Simulation summary

Within GW (G₀W₀@PBE), AlInP₂ in P-4m2 (+2% [001] uniaxial strain) is found to have a calculated minimum direct band gap of 2.415 eV. Experimentally, In0.5Al0.5P (zincblende random alloy, F-43m) has a smallest direct gap of 2.6 eV (film, low-temperature optical absorption).
alpha-Ga2O3 in R-3c (+1.5% shear strain between [0001] and [11-20]) was studied in HSE06, where its calculated minimum direct band gap equals 4.848 eV, its strain energy equals 0.588 meV/atom and its shearing stress (τ) equals 1.262 GPa. As measured, unstrained Ga2O3 (corundum, R-3c) has a smallest direct gap of 5.32 eV.
Within PET-OMat-S (machine-learned potential), L12 Ir₃Nb is found to have a Hill-averaged shear modulus G_H of 191.0 GPa, a Young's modulus (Voigt–Reuss–Hill average) of 469.9 GPa, a single-crystal elastic constant C11 of 475.1 GPa, a single-crystal elastic constant C12 of 197.9 GPa, a single-crystal elastic constant C44 of 236.7 GPa and a Poisson's ratio (Hill) of 0.230.
CdSnMg2O4 in Pmm2 was studied in vdW-DF-cx (remark: doubtful: it relaxed to a cell whose proportions differ from the given one's by over 8%), where its calculated bandgap energy equals 0.13 eV.
C15 Co₂Zr (+1.5% (001) biaxial strain) was studied in HSE12, where its calculated bandgap energy equals 0.00 eV.
Ga₆Co₅Mn in Immm was studied in r²SCAN (remark: doubtful), where its formation energy per atom equals -0.17 eV atom⁻¹.
Within rev-vdW-DF2, MoSeTe in Cm (-0.5% (100) biaxial strain) is found to have a calculated bandgap energy of 0.75 eV.
Within SevenNet-l3i5 (machine-learned potential), Ni₃PtY₄ in I4/mmm is found to have a minimum optical phonon frequency ω_min at the Γ point (imaginary modes negative) of 31.80 cm^-1.